Calculated properties

ScAlN<sub>2</sub> [C2/m], +1% biaxial strain in the (001) plane ({311} of the parent cubic lattice)
functional: PBEsol
length of lattice vector a: 10.13 Å
unit cell dimension b: 3.055 Å
lattice parameter c: 5.239 Å

BaSr<sub>2</sub>Ti<sub>2</sub>SnO<sub>9</sub> [P3m1]
functional: PBE
Hill-averaged shear modulus G<sub>H</sub>: 96.38 GPa
isotropic Young's modulus in the Voigt–Reuss–Hill (VRH) scheme: 239.7 GPa
maximum zone-centre phonon frequency ω<sub>max</sub> of the modelled cell: 759.5 cm-1
Voigt-Reuss-Hill Poisson ratio ν<sub>VRH</sub>: 0.244
polycrystalline longitudinal elastic wave velocity v<sub>l</sub>: 7.064 km/s
transverse elastic wave velocity in the polycrystal: 4.112 km/s

TaNbAl6 [P4/mmm], W substituting for Nb, 1 in 4
functional: r²SCAN+rVV10
electronic density of states near the Fermi level (within about 0.4 eV): 0.144 states/eV per atom

Mg<sub>2</sub>Ge<sub>2</sub>C<sub>2</sub>SeS [Fmm2]
functional: PBEsol
remark: doubtful
directional harmonic mean hole mass ⟨1/m<sub>h</sub>*⟩⁻¹: 0.814 m0

SiGe(001) slab [Pmma], d<sub>slab</sub> = 11.0 Å, hydrogen termination
functional: MS2
electron affinity χ: 3.57 eV

Sn<sub>2</sub>GeSi<sub>7</sub> [Cm]
functional: PET-OMAD-S (machine-learned potential)
compression modulus: 72 GPa

GaP
functional: r²SCAN
average volume per atom: 20.3 A^3/atom
experiment: volume 20.24 Å³/atom (diffraction)

TaVH [Cm]
functional: MACE-MPA-0 (machine-learned potential)
remark: without LO-TO splitting
highest optical phonon frequency at Γ: 1345 cm-1

IrRh<sub>5</sub>(100) slab [C2/m], 6.6 Å thick film
functional: MACE-MPA-0 (machine-learned potential)
surface energy per unit area: 1.89 J/m²

layered hexagonal AlN [P63/mmc], (10-10) surface, 11.4 Å film
functional: PBE0@PBE
calculated E<sub>gap</sub>: 3.77 eV
experiment: bulk AlN (wurtzite, P63mc): band gap 6.02 eV (298 K)

rock-salt ScS(110) slab, 3.6 Å thick film
functional: PBEsol
electron work function: 3.16 eV

BAs [P3m1], atomically thin sheet, 3-layer stack
functional: rev-vdW-DF2
electron affinity χ: 4.57 eV

A7 Sb(0001) slab, 18.4 Å thick film
functional: PW91
electron work function: 4.30 eV
experiment: Sb (R-3m): work function 4.7 eV

In<sub>5</sub>Ga<sub>2</sub>AlSb<sub>8</sub> [Amm2], neutral Ga<sub>Sb</sub> defect (next to 2 Ga and 2 In), 32-site supercell, all Δμ = 0 relative to the elemental phases
functional: r²SCAN+D3(BJ)-ATM
remark: doubtful: it includes the strain energy of another functional's geometry
defect formation energy: 1.49 eV

CsRbSnCl<sub>6</sub> [F-43m]
functional: LDA
remark: doubtful
directional harmonic mean hole mass ⟨1/m<sub>h</sub>*⟩⁻¹: 1.516 m0

HfSnO<sub>4</sub> [I4<sub>1</sub>md], N<sub>O</sub> defect (next to 2 Hf and 1 Sn), N doping level: 12.5%
functional: r²SCAN+rVV10
net magnetic moment of the simulation cell (spin only): 1 Bohr magnetons
maximum local spin moment: 0.580 Bohr magnetons

In<sub>3</sub>Al<sub>2</sub>PAs<sub>4</sub>(11-20) slab [R3m], 6.3 Å thick film
functional: SCAN
remark: doubtful: it includes the strain energy of another functional's geometry
surface energy per unit area: 0.68 J/m²

MgCd4S4Te [I-4m2]
functional: PET-OMat-S+D3(BJ) (machine-learned potential)
remark: without LO-TO splitting
highest optical phonon frequency at Γ: 347 cm-1

MgCd<sub>4</sub>Se<sub>5</sub> [I-4m2]
functional: MACE-MPA-0 (machine-learned potential)
remark: without LO-TO splitting
highest optical phonon frequency at Γ: 275 cm-1

Mg<sub>5</sub>CdO<sub>6</sub>(100) slab [C2/m], 13.9 Å thick film
functional: PBE
VBM depth below vacuum: 4.42 eV

WMoC [R3m]
functional: PBE
electronic density of states near the Fermi level (within about 0.2 eV): 0.503 states/eV per atom
average Fermi velocity: 5.658 10⁵ m/s

ZrTiC<sub>2</sub>(11-20) slab [R-3m], 6.4 Å thick film
functional: PBEsol
average nearest-neighbor distance: 2.060 Å
vertical distance between the film's topmost and bottommost nuclei: 4.726 Å
min. internuclear distance: 2.014 Å

MgLaHg2 [Fm-3m]
functional: PBE
length of lattice vector a: 7.445 Å
ρ<sub>calc</sub>: 9.084 g/cc
average nearest-neighbor distance: 3.224 Å
min. internuclear distance: 3.224 Å

MgIn2TiN4 [P-6m2]
functional: PBEsol
length of lattice vector a: 3.521 Å
lattice parameter c: 9.824 Å